DFT results

Formula & Symmetry & Case & Theory & Cell volume per atom [Å3/atom] & observed \\
\hline
Bi2Na2S3Se & No. 44 & uniaxially strained by +1.6% along [001] & PET-OMat-S+D3(BJ) (machine-learned potential) & 23.8 & - \\
Sr2NbHfO6 (strontium niobium hafnium oxide) & No. 123 & under 8 GPa & MACE-MPA-0 (machine-learned potential) & 13.3 & - \\
InGaSb2 (indium gallium antimonide) & No. 156 & biaxially strained by +2% in the (0001) plane & CHGNet 0.3.0 (machine-learned potential) & 33.6 & - \\
Rb4NCl & No. 12 & - & PBEsol & 45.6 & - \\
Ba3PbTi2O9 (barium lead titanium oxide) & No. 99 & under 15 GPa & PET-MAD-S 1.6 (machine-learned potential) & 12.7 & - \\
Ti2SSe3 & No. 164 & P-3m1 site ordering, fraction of unlike pairs = 12% & PBE+D3(BJ) & 19.9 & - \\
face-centered cubic Rh & - & - & r²SCAN & 13.9 & volume 13.75 Å³/atom (diffraction) \\
Cd4SeTe3 & No. 156 & biaxially strained by +2% in the (0001) plane & r²SCAN & 34.4 & - \\